Task: estimate the PET-OMAD-S (machine-learned potential) result for MgO in Pm-3n.
Answer: compression modulus 97 GPa
When MgO (rock salt, Fm-3m) is measured, the bulk modulus is 162.8 GPa (single crystal, 300 K, Brillouin light scattering with XRD).

Q: What does GGA-PBEsol give for Au2Cs2Te5Se in C2, #5?
A: The compression modulus is 17 GPa.

Task: estimate the PET-OMAD-S (machine-learned potential) result for Zr3YN4 in Pm-3m, #221.
Answer: compression modulus 227 GPa

Task: estimate the PET-OMAD-S (machine-learned potential) result for In5P2As2Sb in I-4m2, #119.
Answer: compression modulus 55 GPa

Task: estimate the PET-OMat-S (machine-learned potential) result for Pb3STeSe in C2/m, #12.
Answer: compression modulus 44 GPa

Q: What does GGA-PBEsol give for Rh4SrMg in F-43m, #216?
A: The compression modulus is 144 GPa.

Q: What does HSE give for AlGaAgRu in F-43m, #216?
A: The compression modulus is 161 GPa.

Q: What does GGA-PBEsol give for ReVZr2 in R-3m, #166?
A: The compression modulus is 155 GPa.